Simulation summary

When Br1 S1 Sb1 in Pnma (under biaxial strain of +0.75% in the (001) plane) is calculated with PET-OMAD-S+D3(BJ) (machine-learned potential), the average volume per atom is 24 Å³/atom. When unstrained Br1 S1 Sb1 (Pnma) is measured, the volume is 26.75 Å³/atom (diffraction).
When Cu1 O1 Te1 V1 in P4/nmm (under biaxial strain of +1% in the (001) plane) is calculated with MACE-MPA-0 (machine-learned potential), the average volume per atom is 17 Å³/atom.